DFT results

We ran HSE06 on Mn3Sn (space group P6_3/mmc) and found that its θ_D is 300 K.
We ran HSE06+D3 on B2 cesium chloride and found that its θ_D is 174 K. Measurements on it find a Debye temperature of 159 K (CsCl structure, 298 K, from elastic constants).
We ran B3LYP on normal spinel magnesium aluminum oxide and found that its θ_D is 864 K. In experiments on it, the Debye temperature is 850 K (spinel, single crystal).
When Ti2AlN MAX phase is calculated with PBE0, the θ_D is 777 K. In the lab, it shows a Debye temperature of 740 K (211 MAX phase, from elastic constants).
We ran r²SCAN0 on Ti2GeC MAX phase (space group P6_3/mmc) and found that its θ_D is 650 K. Experimentally, it has a Debye temperature of 728 K (211 MAX phase, from elastic constants).
We ran r²SCAN0 on fcc aluminum and found that its θ_D is 540 K. As measured, it has a Debye temperature of 428 K (low-temperature value).
When pyrite-type platinum diantimonide is calculated with r²SCAN0, the θ_D is 328 K. As measured, it has a Debye temperature of 325 K (single crystal, 300 K, calorimetric, approximate, n-type, n = 2.26e18 cm-3 at 77 K, heat capacity).
We ran HSE06+D3 on YbFe2O4 (space group R-3m) (remark: D3 may have made this false; near a switch in D3) and found that its θ_D is 429 K.
When Cr3Si-type triniobium aluminide is calculated with HSE06, the θ_D is 213 K. When it is measured, the Debye temperature is 290 K.
We ran HSE06+D3 on zirconium silicon sulfide (ZrSiS) (space group P4/nmm) and found that its θ_D is 608 K.
We ran HSE06+D3 on C15 HfZn2 and found that its θ_D is 374 K. In experiments on it, the Debye temperature is 289 K (calorimetric, low-temperature thermal measurement).
When orthorhombic iodine (space group Cmce) is calculated with PBE0, the θ_D is 77.0 K. When I (Cmce) is measured, the Debye temperature is 108 K.
We ran HSEsol on potassium iodide (KI) (space group Fm-3m) and found that its θ_D is 133 K. Experiment gives it a Debye temperature of 132 K (limit as T approaches 0 K).
When L12 Cu3Au is calculated with r²SCANh, the θ_D is 282 K. In experiments on it, the Debye temperature is 285 K (calorimetric, ordered).
When full-Heusler Ni2HfSn (space group Fm-3m) is calculated with r²SCAN0, the θ_D is 323 K. When it is measured, the Debye temperature is 280 K (calorimetric, low-temperature specific heat).
We ran PBE0 on B20 PdGa and found that its θ_D is 319 K.
When rhombohedral Bi (space group R-3m) is calculated with r²SCAN0, the θ_D is 129 K. In the lab, Bi (R-3m) shows a Debye temperature of 119 K (0 K).
When YNiGe3 (space group Cmmm) is calculated with r²SCANh, the θ_D is 411 K. When it is measured, the Debye temperature is 236 K (from the heat capacity, on a single crystal).
We ran HSE06 on zinc-blende gallium(III) arsenide and found that its θ_D is 350 K. Experiment gives GaAs (F-43m) a Debye temperature of 344 K (zincblende, 300 K).
When spinel manganese thiochromite (space group Fd-3m) is calculated with HSE06, the θ_D is 399 K.
When half-Heusler LuPtBi (space group F-43m) is calculated with HSEsol, the θ_D is 229 K. As measured, it has a Debye temperature of 190 K (cubic half-Heusler, calorimetric, specific heat).
When hcp cadmium metal is calculated with B3LYP, the θ_D is 154 K. As measured, Cd (P63/mmc) has a Debye temperature of 160 K (representative value).
We ran PBE0 on pyrite-type nickel diselenide and found that its θ_D is 361 K. Experimentally, it has a Debye temperature of 297 K (calorimetric, near 0 K, from T^3 law).
We ran r²SCANh on δ-titanium mononitride and found that its θ_D is 966 K. Measurements on it find a Debye temperature of 650 K.
We ran r2SCAN on hcp technetium (space group P6_3/mmc) and found that its θ_D is 465 K. When it is measured, the Debye temperature is 454 K (compiled low-temperature limit).
When PtHg2 (space group P4/mmm) is calculated with r²SCANh, the θ_D is 175 K. Experimentally, PtHg2 (P4/mmm) has a Debye temperature of 167 K (tetragonal, from recoil-free fraction, two-phase HgPt + Hg2Pt sample, 199Hg Mössbauer spectroscopy).
When AuBe5-type ZrNi5 (space group F-43m) is calculated with r²SCANh, the θ_D is 494 K. In the lab, it shows a Debye temperature of 485 K (AuBe5 type).
When TiRh3 (space group Pm-3m) is calculated with r²SCANh, the θ_D is 522 K. Measurements on TiRh3 (Pm-3m) find a Debye temperature of 526 K (calorimetric).
When H-phase Ti2AlC is calculated with r²SCANh, the θ_D is 767 K. As measured, Ti2AlC (P63/mmc) has a Debye temperature of 741 K (211 MAX phase, from elastic constants).
We ran r²SCAN0 on lanthanum oxysulfate (La2O2(SO4)) (space group C2/c) and found that its θ_D is 395 K. Measurements on it find a Debye temperature of 360 K (powder, calorimetric, common value for Y, La, Eu compounds, ±50 K).
We ran HSE06 on CrB-type NbB (space group Cmcm) and found that its θ_D is 791 K. When NbB (Cmcm) is measured, the Debye temperature is 566 K (0 K).
When Ba4Cu3Ge20 clathrate is calculated with HSE06 (remark: perhaps far from converged in the k-mesh), the θ_D is 259 K. Measurements on Ba4Cu3Ge20 (Pm-3n) find a Debye temperature of 306 K (clathrate, calorimetric, heat capacity).